First-principles data

| formula | space group | system | experimental value | theory | remark | result |
|---|---|---|---|---|---|---|
| Fe6Al3VSi2 | Cmmm | +0.8% uniaxial deformation along [001] | - | r²SCAN | - | maximum distance from Al to its first-shell neighbors 2.842 Å; ⟨ε⊥⟩ -0.192 % |
| ordered CuSn0.5Si0.5O3 | Pmm2 | +2.25% shear, axes [100] and [010] | - | PET-OMat-S (machine-learned potential) | not the ground state; without LO-TO splitting | highest-frequency Γ mode without LO–TO splitting 893 1/cm |
| Zr2AuCu | Cmmm | - | - | r²SCAN | - | lowest ω_opt(Γ) (< 0 if imaginary) 71.17 1/cm |
| Ca4SnPbTe6 | C2/m | - | - | LDA | - | bulk modulus B 46 GPa |
| ScHf3Zr2 | P-62m | - | - | GGA-PBEsol | - | intrinsic resistivity at 300 K 39.5 micro-ohm cm |
| InGa2Al2N5 | R3m | - | - | r²SCAN | - | mh* (harmonic average over directions) 0.615 m_0 |
| TiPt2Ni | P4/mmm | - | - | r²SCAN | - | V/N 13.9 Å³ per atom |
| Ti6CuRu2Zn3 | Cmmm | - | - | r²SCAN | - | V/N 14.8 Å³ per atom |
| ordered Cd0.25Zn0.75S0.25Te0.75 | Amm2 | - | - | PET-OMat-S (machine-learned potential) | - | bulk modulus B 45 GPa |
| Ru2Rh | C2/c | - | - | r2SCAN+rVV10 | - | DOS near EF (about ±0.2 eV) 0.838 states/eV per atom |
| ordered Zr0.5Hf0.5S1.5Te0.5 | P3m1 | (0001)-plane biaxial strain: +1%, cell clamped out of plane | - | r2SCAN+rVV10 | - | mean NN distance 2.618 Å; distance from zirconium to the closest atom in its first coordination shell 2.542 Å; maximum distance from Zr to its first-shell neighbors 2.542 Å |
| B20 cobalt monosilicide | P213 | +3% uniaxial deformation along [111] | unstrained CoSi (P213): highest zone-centre phonon = 420 cm⁻¹ (single crystal, infrared reflectivity) | GGA-PBEsol | without LO-TO splitting | highest-frequency Γ mode without LO–TO splitting 434 1/cm |